Computed values

| Crystal | Space group | Case | Method | Remark | Result | expt. |
|---|---|---|---|---|---|---|
| Be | P63/mmc, no. 194 | +2.4% uniaxial strain along [0001] | DFT (PBEsol) | doubtful | resistivity from phonons at 300 K (in the basal plane) 3.486 μΩ cm; electron-phonon coupling constant λ 0.161 | unstrained Be (P63/mmc): electron–phonon coupling constant 0.24 (empirical value); unstrained Be (α, hcp, P63/mmc): resistivity 3.13 μΩ cm (in the basal plane, 298 K) |
| ZnCNi3 | Pm-3m, no. 221 | - | DFT-LDA | - | density of states within about 0.2 eV of the Fermi level 0.811 states/eV per atom | - |
| sphalerite-type CdTe | - | - | DFT (PBEsol) | - | lattice constant a 6.492 Å; density 5.826 g/cm³; mean distance to the nearest neighbour 2.811 Å; shortest distance from Cd to its first shell of neighbours 2.811 Å; longest distance from Cd to its first shell of neighbours 2.811 Å | a = 6.481 Å (zincblende, 300 K), density 5.86 g/cm³ (300 K) |
| Be8Se5S3 | I-4m2 | - | r2SCAN+D4 | doubtful: it includes the strain energy of another functional's geometry | energy of mixing from BeSe and BeS in the F-43m structure 15.25 meV/atom | - |
| α-alane (AlH3) | - | - | DFT (PBEsol) | - | elastic constant C13 19.25 GPa; elastic constant C33 123.0 GPa; elastic constant C44 57.14 GPa; Poisson's ratio (Hill average) 0.056; longitudinal speed of sound in a polycrystal 8.045 km/s; transverse speed of sound in a polycrystal 5.518 km/s | - |
| Mg2Cd | Cmcm | - | DFT (PBEsol) | - | density 4.267 g/cm³; mean distance to the nearest neighbour 3.026 Å; lattice constant a 9.188 Å; lattice constant b 5.346 Å; lattice constant c 5.103 Å; mean distance from Cd to its 12 nearest neighbours 3.087 Å | - |
| Cs2AgSbCl6 double perovskite | - | at 2 GPa | MACE-MPA-0 (machine-learned potential) | - | volume 30.1 Å³/atom | Cs2AgSbCl6 (Fm-3m) at ambient pressure: volume 30.32 Å³/atom (213 K, diffraction) |
| Mo | Im-3m | +2.25% shear strain between [110] and [001] | DFT (PBEsol) | - | density of states within about 0.2 eV of the Fermi level 0.620 states/eV per atom; mean Fermi velocity 8.059 10⁵ m/s; Drude plasma energy (mean over directions) 8.871 eV; resistivity times mean free path, ρλ (mean over directions) 5.819 10⁻¹⁶ Ω m²; energy relative to the unstrained cell 2.826 meV/atom; shear stress 2.606 GPa | Mo (Im-3m): product of resistivity and mean free path 7.7 10⁻¹⁶ Ω m² (film, 295 K, by Fuchs' model, Fuchs-Sondheimer fit of resistivity against thickness); unstrained Mo (Im-3m): plasma energy 7.2 eV (295 K, Drude fit) |
| GaSb-I | - | -2% biaxial strain in the (001) plane | r2SCAN meta-GGA | - | energy relative to the unstrained cell 6.598 meV/atom; mean in-plane stress, positive in tension -1.918 GPa | - |
| zinc-blende AlAs | - | -1.5% biaxial strain in the (001) plane | PBEsol on HSE06 bands with spin–orbit coupling | - | electron mobility at 300 K (mean over directions) 529.1 cm²/(V s); electron mobility at 300 K (in the strained plane, on average) 458.1 cm²/(V s); electron mobility at 300 K (normal to the strained plane) 671.1 cm²/(V s); hole mobility at 300 K (mean over directions) 301.0 cm²/(V s); hole mobility at 300 K (in the strained plane, on average) 337.0 cm²/(V s); hole mobility at 300 K (normal to the strained plane) 228.9 cm²/(V s) | unstrained AlAs (zincblende, F-43m): electron mobility 280 cm²/(V s) (300 K), hole mobility 105 cm²/(V s) |
| half-Heusler LiInGe | F-43m | - | r2SCAN meta-GGA | - | density of states within about 0.2 eV of the Fermi level 0.009 states/eV per atom | - |
| HfMoTi2N4 | P4mm | - | r2SCAN meta-GGA | - | density 8.637 g/cm³; mean distance to the nearest neighbour 2.105 Å; lattice constant a 3.074 Å; lattice constant c 8.672 Å; mean distance from the Mo site to its 6 nearest neighbours 2.190 Å | - |
| BeZnS2 | P-4m2, no. 115 | -2.4% uniaxial strain along [100] | r2SCAN meta-GGA | - | hole mass (harmonic mean over directions) 0.460 m_e | - |
| Ga2S3 | R-3c | - | r2SCAN meta-GGA | - | theoretical band gap 1.16 eV | Ga2S3 (Cc): band gap 3.4 eV |
| CuPt | P-6m2, no. 187 | - | BLYP | - | mean Fermi velocity 7.036 10⁵ m/s; Drude plasma energy (mean over directions) 6.558 eV; Drude plasma energy (in the basal plane) 7.320 eV; Drude plasma energy (along c) 4.675 eV; resistivity times mean free path, ρλ (mean over directions) 8.625 10⁻¹⁶ Ω m²; resistivity times mean free path, ρλ (in the basal plane) 7.091 10⁻¹⁶ Ω m² | - |
| ordered ZnSe0.5Te0.5 | P-4m2, no. 115 | - | PET-OMAD-S (machine-learned potential) | - | elastic constant C44 33.28 GPa; Poisson's ratio (Hill average) 0.301; longitudinal speed of sound in a polycrystal 3.995 km/s; transverse speed of sound in a polycrystal 2.132 km/s; elastic Debye temperature 242.1 K | - |
| AlB2N2P | P3m1, no. 156 | -2% biaxial strain in the (0001) plane | DFT (PBEsol) | - | elastic constant C44 61.51 GPa; energy relative to the unstrained cell 10.94 meV/atom; mean in-plane stress, positive in tension -9.408 GPa; Poisson's ratio (Hill average) 0.303; longitudinal speed of sound in a polycrystal 10.48 km/s; transverse speed of sound in a polycrystal 5.569 km/s | - |
| K2MgZnF6 | Fm-3m, no. 225 | - | PET-OMAD-S (machine-learned potential) | - | shear modulus (Hill average) 39.78 GPa; Young's modulus (Hill average) 101.3 GPa; highest zone-centre vibration of the computed cell 511.5 cm⁻¹; energy of mixing from KZnF3 and KMgF3 in the Pm-3m structure 2.437 meV/atom; Poisson's ratio (Hill average) 0.273; longitudinal speed of sound in a polycrystal 5.953 km/s | - |
| Ir2RhPt | I4/mmm, no. 139 | - | SevenNet-l3i5 (machine-learned potential) | - | bulk modulus 299 GPa | - |
| rock-salt CaTe | Fm-3m, no. 225 | - | DFT (PBEsol) | - | hole mass (harmonic mean over directions) 0.300 m_e; shear modulus (Hill average) 25.36 GPa; Young's modulus (Hill average) 62.97 GPa; elastic constant C11 94.09 GPa; elastic constant C12 13.86 GPa; elastic constant C44 18.49 GPa | - |
| alpha-LiAlO2 | R-3m | - | DFT (PBEsol) | - | theoretical band gap 6.34 eV | - |
| WMo2Ru | Fm-3m, no. 225 | - | DFT (PBEsol) | - | density of states within about 0.2 eV of the Fermi level 1.229 states/eV per atom; mean Fermi velocity 3.750 10⁵ m/s; shear modulus (Hill average) 97.31 GPa; Young's modulus (Hill average) 263.3 GPa; elastic constant C11 395.0 GPa; elastic constant C12 249.3 GPa | - |
| La2PSe | P4/mmm, no. 123 | - | DFT (PBEsol) | - | density of states within about 0.4 eV of the Fermi level 0.380 states/eV per atom; shear modulus (Hill average) 44.35 GPa; Young's modulus (Hill average) 112.2 GPa; highest zone-centre vibration of the computed cell 222.5 cm⁻¹; energy of mixing from LaSe and LaP in the Fm-3m structure -46.96 meV/atom; Poisson's ratio (Hill average) 0.265 | - |
| NaNCO | R3m, no. 160 | - | WC | - | theoretical smallest direct gap 4.637 eV | - |
| B11 ZrAg | P4/nmm, no. 129 | - | LDA (VWN) | - | theoretical band gap 0.00 eV | - |
| CaGeN2 | R-3m, no. 166 | - | HSE06@PBE | - | theoretical band gap 1.82 eV | - |
| face-centered cubic Li | - | +3.6% biaxial strain in the (110) plane | optB86b-vdW | doubtful | energy relative to the unstrained cell 3.423 meV/atom | - |
| antifluorite Rb2O | - | - | DFT (PBE) | - | theoretical smallest direct gap 1.887 eV | - |
| antifluorite Rb2S | - | - | r2SCAN meta-GGA | - | volume 39.2 Å³/atom | volume 37.31 Å³/atom (diffraction) |
| Sn2Si | I41/amd, no. 141 | - | PET-OMAD-S (machine-learned potential) | - | shear modulus (Hill average) 24.48 GPa; Young's modulus (Hill average) 65.25 GPa; elastic constant C11 117.9 GPa; elastic constant C12 37.52 GPa; elastic constant C13 42.64 GPa; elastic constant C33 104.3 GPa | - |
| hexagonal close-packed Zn | - | - | WC | - | volume 14.5 Å³/atom | volume 15.21 Å³/atom (diffraction) |
| ScP | Fm-3m, no. 225 | on the lattice of ScAs | DFT (PBEsol) | - | mean distance to the nearest neighbour 2.708 Å; mean distance from the P site to its 6 nearest neighbours 2.708 Å | - |